Task: estimate the r²SCAN result for Cu$_2$HgBrCl$_2$I in P1 ((001) plane strained biaxially by +0.8%).
Answer: mean atomic volume 28 Å³/atom

Task: estimate the SevenNet-0 (machine-learned potential) result for LuTiSbO$_6$ in P312.
Answer: mean atomic volume 12 Å³/atom

Q: What does PET-OMat-S (machine-learned potential) give for Pt$_2$Au in Immm?
A: The formation energy per atom is 0.1 eV/atom.

Q: What does GW (G0W0@PBE) give for YSeCl in F$\bar{4}$3m?
A: The calculated direct band gap is 3.731 eV and the optical transition energy (median) is 6.943 eV.

Q: What does HSE06 give for ordered CaTiSn$_{0.5}$Si$_{0.5}$O$_5$ in C2 ((010) plane strained biaxially by +1.5%)?
A: The calculated E$_g$ is 4.3 eV.

Q: What does r²SCAN give for YIn$_3$GaN$_5$ in R3m (constrained to the ScIn$_3$GaN$_5$ lattice)?
A: The calculated E$_g$ is 0.8 eV.

Task: estimate the TM result for VS$_2$ in R$\bar{3}$m (constrained to the TaS$_2$ lattice).
Answer: average DOS within approximately ±0.2 eV of the Fermi level 0.432 states/eV per atom, average Fermi velocity 1.157 10⁵ m/s, spin polarization around the Fermi energy 96.09 % and maximum local spin moment 1.140 μ_B

In the lab, unstrained SnO2 (rutile, P42/mnm) shows a band gap of 3.8 eV (powder, UV-vis-NIR diffuse reflectance).
Task: estimate the HSE06 result for SnO$_2$ in Pbca ((001) plane strained biaxially by +1.5%, remaining dimensions unchanged).
Answer: calculated E$_g$ 2.3 eV